{"formula": "TiO₂ (titanium(IV) oxide)", "sg": "#154", "case": "+1.6% biaxial strain in the (0001) plane", "xc": "PBE0", "calculated smallest direct gap [eV]": 5.861, "experiment": "unstrained TiO2 (anatase, I41/amd): smallest direct gap 3.5 eV"}
{"formula": "GeCO4", "sg": "C2", "case": "on the lattice of SiCO4", "xc": "HSE06@PBE", "calculated smallest direct gap [eV]": 4.560}
{"formula": "Sr3ZrHfTiO9", "sg": "Amm2", "case": "at 5 GPa", "xc": "LDA", "lattice constant a [Å]": 3.973, "lattice constant b [Å]": 5.618, "lattice constant c [Å]": 16.95, "density [g/cm³]": 6.360, "mean distance to the nearest neighbour [Å]": 2.086, "shortest distance from Zr to its first shell of neighbours [Å]": 2.002}
{"formula": "AlInN₂", "sg": "#156", "xc": "GW (G₀W₀@PBE)", "calculated band gap [eV]": 1.70, "experiment": "Al0.5In0.5N (alloy, wurtzite, P63mc): optical gap 2.56 eV (film, sputtered on sapphire, degenerate n-type 10^20-10^21 cm-3, Burstein-Moss shifted)"}
{"formula": "Ge5SiN8", "sg": "I-4", "xc": "PBE", "elastic Debye temperature [K]": 662.0}
{"formula": "Mo₂TiHfC₄", "sg": "#12", "case": "-2% uniaxial strain along [010]", "xc": "r2SCAN", "volume [Å³ per atom]": 10.7}
{"formula": "CuCo2O2S2", "sg": "Imma", "xc": "vdW-DF-cx", "remark": "doubtful", "density of states within about 0.4 eV of the Fermi level [states/eV per atom]": 0.568}
{"formula": "BePbS₂", "sg": "#156", "xc": "HSE06@PBE", "calculated smallest direct gap [eV]": 1.599}
{"formula": "NiCrBAs", "sg": "#6", "case": "at 6 GPa", "xc": "PBEsol", "density of states within about 0.2 eV of the Fermi level [states/eV per atom]": 0.620}
{"formula": "S (elemental sulfur)", "sg": "#154", "case": "-3% uniaxial strain along [1-100]", "xc": "PBE+D3(BJ)", "volume [Å³ per atom]": 23.1, "experiment": "unstrained S (Fddd): volume 25.76 Å³/atom (298 K, diffraction)"}
{"formula": "Fe₂Er₃Ge₃", "sg": "#63", "xc": "PBE", "formation energy [eV per atom]": -0.63}
{"formula": "GaInPAs", "sg": "#115", "case": "-1.2% biaxial strain in the (110) plane", "xc": "PBE", "energy relative to the unstrained cell [meV/atom]": 2.202, "mean in-plane stress, positive in tension [GPa]": -1.192}
{"formula": "Rb4AgFeF8", "sg": "C2/m", "case": "-1% uniaxial strain along [010]", "xc": "PBEsol", "remark": "not the ground state", "lattice constant a [Å]": 14.53, "lattice constant b [Å]": 4.191, "lattice constant c [Å]": 8.805, "density [g/cm³]": 4.279, "mean distance to the nearest neighbour [Å]": 2.267, "longest distance from Fe to its first shell of neighbours [Å]": 2.095}
{"formula": "wurtzite GaN", "sg": "P63mc", "xc": "Stillinger-Weber (force field)", "volume [Å³ per atom]": 11.5, "experiment": "volume 11.52 Å³/atom (diffraction)"}
{"formula": "ZrSiO₄ (zirconium(IV) silicate)", "sg": "#115", "xc": "PBEsol", "remark": "doubtful: it includes the strain energy of another functional's geometry", "formation energy [eV per atom]": -2.68, "experiment": "ZrSiO4 (zircon, I41/amd): formation enthalpy -2033.4 kJ/mol (298 K)"}
{"formula": "AgAuPt₂", "sg": "#25", "xc": "SevenNet-0 (machine-learned potential)", "remark": "without LO-TO splitting", "highest zone-center phonon frequency [cm⁻¹]": 166}